Formula  Symmetry  System  Method  Remark  Volume [Å^3/atom]  lab value
B7NP6  I-4m2, #119  -  GFN1-xTB (tight binding)  -  11  -
O6Pb2TaZr  Fm-3m, #225  -  SevenNet-l3i5 (machine-learned potential)  -  14  -
Cd2Hg2S3Se  Pm, #6  -  LDA  -  25  -
S2SeY2  C2, #5  -  SOGGA11  -  28  -
FeRuSe6Sr2  C2/m, #12  -  PBEsol  not the ground state  22  -
NbMnSb  P4/nmm  -  MACE-MPA-0 (machine-learned potential)  -  18  -
HfRuGa2  Cmcm  -  SevenNet-0 (machine-learned potential)  doubtful: it relaxed to a cell whose proportions differ from the given one's by over 8%  16  -
CsKNaP  P-3m1, #164  -  LDA  -  31  -
BaO3Ti  Pm-3m, #221  at a pressure of 12 GPa  LDA  -  12  BaO3Ti (Pm-3m) at ambient pressure: volume 12.89 Å³/atom (diffraction)
Sc2Te2Se  Immm  -  MS-PBEl  -  29  -
NbTaTi10  C2/m, #12  (001) biaxial strain, ε = +1.2%  HSE06  -  18  -
HLaS  P-6m2, #187  -  PBEsol  -  18  -